First-principles data

Crystal  Symmetry  Case  Theory  Result  experimental value
Ga4SiO8  C2/m  +3% biaxial strain in the (001) plane  DFT-r2SCAN  lowest q = 0 optical phonon frequency ν_opt (minus sign if imaginary) 105.4 cm-1; direction-averaged optical dielectric constant 3.545; orientationally averaged refractive index in the long-wavelength limit 1.883  -
hexagonal diamond silicon  P6₃/mmc, No. 194  +1% [0001] uniaxial strain, lateral dimensions fixed  DFT (LDA)  lowest q = 0 optical phonon frequency ν_opt (minus sign if imaginary) 99.89 cm-1  -
chalcopyrite copper gallium diselenide  -  (100) biaxial strain, ε = +0.5%  DFT-HSE06  lowest q = 0 optical phonon frequency ν_opt (minus sign if imaginary) 64.26 cm-1  -
Ag₂MgSiTe₄  I4̄2m, No. 121  -  MACE-MPA-0 (machine-learned potential)  lowest q = 0 optical phonon frequency ν_opt (minus sign if imaginary) 37.04 cm-1  -
MoP2  C2/m  -  PET-OMat-S (machine-learned potential)  lowest q = 0 optical phonon frequency ν_opt (minus sign if imaginary) 170.5 cm-1  -
zircon-type yttrium orthovanadate  -  -  DFT-PBEsol  lowest q = 0 optical phonon frequency ν_opt (minus sign if imaginary) 87.87 cm-1; orientation-averaged phonon thermal conductivity at 300 K 8.233 W m-1 K-1; in-plane (⊥ c) lattice thermal conductivity at 300 K 7.202 W m-1 K-1; lattice contribution to the c-axis thermal conductivity at 300 K 10.29 W m-1 K-1; average κL at 300 K (isotopically pure) 8.241 W m-1 K-1  thermal conductivity = 8.9 W/(m K) (in the basal plane, 295 K, quasi-one-dimensional flash method), thermal conductivity = 9.5 W/(m K) (single crystal, along c, undoped, approximate literature average)
InBi  P4/nmm  -  DFT-HSE06  lowest q = 0 optical phonon frequency ν_opt (minus sign if imaginary) 41.42 cm-1  -
Al₄NAs₃  Amm2, No. 38  -  DFT-PBEsol  lowest q = 0 optical phonon frequency ν_opt (minus sign if imaginary) 61.33 cm-1  -
AgPtCaGe₂  I4̄m2, No. 119  -  SevenNet-0 (machine-learned potential)  lowest q = 0 optical phonon frequency ν_opt (minus sign if imaginary) -31.86 cm-1  -
W2IrAg  Pmmm  -  DFT-PBEsol  lowest q = 0 optical phonon frequency ν_opt (minus sign if imaginary) 98.11 cm-1; electron-phonon mass enhancement parameter λ 0.480; electron mean free path λ (300 K) 7.584 nm  -
stannite SnHgCu₂Se₄  -  -  DFT-r2SCAN  lowest q = 0 optical phonon frequency ν_opt (minus sign if imaginary) 35.98 cm-1  -
D03 Fe₃Ge  -  uniaxial [111] strain of +2.4%  DFT-HSE06  lowest q = 0 optical phonon frequency ν_opt (minus sign if imaginary) 165.1 cm-1  -
Al₃Pd₂Sc₃Si  P6̄2m, No. 189  -  DFT-PBEsol  lowest q = 0 optical phonon frequency ν_opt (minus sign if imaginary) 108.9 cm-1  -
Al₂PBi  Pmc2₁, No. 26  -  DFT-r2SCAN  lowest q = 0 optical phonon frequency ν_opt (minus sign if imaginary) 39.66 cm-1; orientation-averaged phonon thermal conductivity at 300 K 21.74 W m-1 K-1; average κL at 300 K (isotopically pure) 21.74 W m-1 K-1  -
Nb₂ZrC₂  R3̄m, No. 166  -  MACE-MPA-0 (machine-learned potential)  lowest q = 0 optical phonon frequency ν_opt (minus sign if imaginary) 118.9 cm-1  -
NiPd2Zn  Fm-3m  -  PET-OMat-S (machine-learned potential)  lowest q = 0 optical phonon frequency ν_opt (minus sign if imaginary) 143.2 cm-1  -